Simulation summary

RbTlO (C2/m), neutral vacant rubidium site (Va_{Rb}), 36-atom cell by HSE06 -> computed maximum bandgap in the neighbourhood of the Fermi energy 1.908 eV, computed gap between the highest occupied and lowest unoccupied levels 0.000 eV
ordered Mg0.625Zn0.375O (P3m1), magnesium-site lithium (Li_{Mg}) (site 1 of 5), 1 in 15 by mBEEF -> computed maximum bandgap in the neighbourhood of the Fermi energy 2.645 eV, computed gap between the highest occupied and lowest unoccupied levels 0.000 eV
elpasolite Cs2NaSbCl6 by PBEsol -> computed maximum bandgap in the neighbourhood of the Fermi energy 2.971 eV, computed gap between the highest occupied and lowest unoccupied levels 2.971 eV
CuTa2O6 (Imm2), copper-site cobalt (Co_{Cu}), 1 in 4 by PBE0 (remark: doubtful) -> computed maximum bandgap in the neighbourhood of the Fermi energy 3.441 eV; vs observed: undoped CuTa2O6 (phase not stated): band gap 2.4 eV (approximate)
Sc2CrH6 (Fm-3m) by LDA -> computed maximum bandgap in the neighbourhood of the Fermi energy 0.515 eV, computed gap between the highest occupied and lowest unoccupied levels 0.515 eV
AgAlS2 (P3m1), sulfur-site tin (Sn_{S}) (4-fold site), 1 in 18 by HSE06 (remark: doubtful: the run may have ended in a false, metastable or unconverged electronic or spin state) -> computed maximum bandgap in the neighbourhood of the Fermi energy 0.665 eV, computed gap between the highest occupied and lowest unoccupied levels 0.000 eV, total spin moment m_s of the cell 0.250 Bohr magnetons, max. atomic spin moment m_s 0.064 Bohr magnetons; vs observed: undoped AgAlS2 (chalcopyrite, I-42d): band gap 3.13 eV
AgNCO (R-3), Ge substituting for C, 8.33% Ge by DD-r2SCANH+SOC -> computed maximum bandgap in the neighbourhood of the Fermi energy 4.236 eV, computed gap between the highest occupied and lowest unoccupied levels 4.236 eV
monoclinic LaTaO4 by HSE06 -> computed maximum bandgap in the neighbourhood of the Fermi energy 5.097 eV, computed gap between the highest occupied and lowest unoccupied levels 5.097 eV
stannite Cu2CdGeTe4, copper-site manganese (Mn_{Cu}), 1 in 8 by HSE12s (remark: doubtful: the moment doesn't fit the electron count, so bands are partly filled on this k-mesh) -> computed maximum bandgap in the neighbourhood of the Fermi energy 0.587 eV, computed gap between the highest occupied and lowest unoccupied levels 0.000 eV, total spin moment m_s of the cell 4.751 Bohr magnetons, max. atomic spin moment m_s 4.535 Bohr magnetons
ordered In0.25Ga0.75Se0.875S0.125 (P3m1), selenium-site arsenic (As_{Se}) (site 3 of 7), 1 in 21 by HSE06+D3(BJ) -> computed maximum bandgap in the neighbourhood of the Fermi energy 0.870 eV, computed gap between the highest occupied and lowest unoccupied levels 0.041 eV, max. atomic spin moment m_s 0.239 Bohr magnetons
SrTiO3 (R-3c) by DD-RSH-CAM+SOC -> computed maximum bandgap in the neighbourhood of the Fermi energy 4.532 eV, computed gap between the highest occupied and lowest unoccupied levels 4.532 eV; vs observed: SrTiO3 (Pm-3m): band gap 3.2 eV (powder, photoelectrochemical photocurrent spectrum)
Al2B4N5P (P1), nitrogen-site carbon (C_{N}) (site 2 of 3), 1 in 15 by HSE06+D3(BJ) -> computed maximum bandgap in the neighbourhood of the Fermi energy 2.062 eV, computed gap between the highest occupied and lowest unoccupied levels 0.000 eV, total spin moment m_s of the cell 1 Bohr magnetons, max. atomic spin moment m_s 0.279 Bohr magnetons